Simulation summary

| crystal | symmetry | case | method | remark | result | experiment |
|---|---|---|---|---|---|---|
| Rh8Sn | I4/mmm | - | PET-OMat-S (machine-learned potential) | - | min. optical phonon freq. at Γ (imag. as negative) 114.8 cm-1 | - |
| CaMnCl6 | C2 | 2D slab, 2 ML | rVV10 | - | electron effective mass 4.89 m_e | - |
| TiSnS4 | Imma | (110) surface, film thickness 7.5 Å | LDA | - | surface energy γ 0.48 J/m² | - |
| Rb2HgGeSe4 | I-4 | (100) surface, film thickness 15.5 Å | PET-OMat-S (machine-learned potential) | - | surface energy γ 0.11 J/m² | - |
| CdCl2 | R-3m | 2D slab, 3 ML | PBEsol+D3(BJ) | - | computed minimum vertical band gap 3.664 eV | bulk CdCl2 (R-3m): band gap = 6.4 eV (single crystal, near-normal-incidence reflectance) |
| TiVO3 | P1 | Zr substituting for Ti (site 3 of 4), 1 in 8 | r²SCAN | not the ground state | substitution energy E_sub -0.24 eV | - |
| ScAgGa | P31m | Au-on-Ag substitution (AuAg) (next to 3 Ga and 6 Sc), 1 of 9 replaced | HSE06 | - | mean density of states in a window of roughly ±0.4 eV centred on EF 0.308 states/eV per atom | - |
| SiGeS4 | P21 | - | r²SCAN+D3(BJ) | - | harmonic mean of the directional hole effective masses 1.558 m_e; polycrystalline shear modulus in the Voigt-Reuss-Hill approximation 9.83 GPa; aggregate Young's modulus Y (VRH) 24.87 GPa; enthalpy of mixing ΔH_mix from the P21/c end members SiS2 and GeS2 0.472 meV per atom; ν (Hill average) 0.265 | - |